First-principles data

Q: What does GW (G₀W₀@r2SCAN) give for BeRb2SiO4 (F-43m)?
A: The theoretical Eg is 7.91 eV.

Q: What does DFT-HSE06 give for SrIBr (Pnma)?
A: The theoretical minimum vertical gap between the valence and conduction bands is 4.55 eV.
In the lab, SrIBr (Pnma) shows an optical gap of 5.7 eV (78 K).

Q: What does DFT-r2SCAN give for Ir2Rh2Os (C2/m)?
A: The theoretical Eg is 0.00 eV.

Q: What does DFT-r2SCAN give for IrBe (Pm-3m)?
A: The D_calc is 15.48 g/cc, the cohesive energy is 6.04 eV/atom and the DOS at EF is 0.566 per eV per atom.

Q: What does DFT-PBE give for Pb2Rh2Cs (I4/mmm)?
A: The D_calc is 8.34 g/cc, the ΔE vs. competing phases is 87 meV/atom, the cohesive energy is 3.65 eV/atom and the DOS at EF is 0.52 per eV per atom.

Q: What does DFT-r2SCAN give for La2Be3Si (P6/mmm)?
A: The magnetic moment per atom is 0.31 Bohr magnetons per atom.

Q: What does DFT-r2SCAN give for a neutral oxygen vacancy defect (VO) in GaAcO3 (R-3c)?
A: The vacancy-induced change in total magnetic moment is 0.00 Bohr magnetons.

Task: estimate the VASP (PBEsol, Makov-Payne) result for silicon-doped AlGaN alloy (30% Al, doping level 10^19.25 cm^-3, growth conditions T = 1200 °C and Δμ(N) = −1 eV) (remark: the most electrons that any dose of the donor gives).
Answer: log10 of the doping limit per cubic centimeter 20.46

Q: What does Quantum ESPRESSO (PBE) give for a 2H-BP drift region with a thickness of 20 µm and a doping level of 2 × 10¹⁵ cm⁻³?
A: The BV is 855 V, the critical field Ec is 0.828 MV/cm and the field at which the electron impact ionization coefficient reaches 10⁴ cm⁻¹ is 1.13 MV/cm.

Task: estimate the the study of doping limits (r2SCAN+rVV10, against HSE06's band edges) result for tetragonal BiOCl.
Answer: lowest Fermi level attainable by p-type doping, referenced to the VBM 0.98 eV and n-type doping limit below the conduction band minimum 0.23 eV

Q: What does r2SCAN, averaged at 300 K give for In2CaO2Cl4 (C2/m)?
A: The direction-averaged hole mass is 9.96 m₀.

Q: What does DFT-PBE give for C16 RhZr2?
A: The mean atomic volume is 20.0 Å³ per atom.

Task: estimate the DFT-r2SCAN result for ZrScF7 (P42nm).
Answer: theoretical minimum vertical gap between the valence and conduction bands 6.14 eV

Task: estimate the r2SCAN+rVV10 result for the (110) surface of ScGa3P4 (I-42m).
Answer: ionization energy calculated with the slab's functional 5.67 eV and electron affinity calculated with the slab's functional 4.11 eV

Q: What does our DFT code (r2SCAN, Freysoldt) give for threefold vacancy beside La in polar HfO2 at Δμ(O) = −2 eV?
A: The ionic relaxation energy for the first excess electron is 0.984 eV, the optical ionization energy of the first trapped electron is 2.77 eV and the binding energy is 1.89 eV.

Q: What does DFT-r2SCAN give for the (102) NiBaLi4 surface (P4/nbm) (non-spin-polarized)?
A: The E_surf is 0.29 J/m².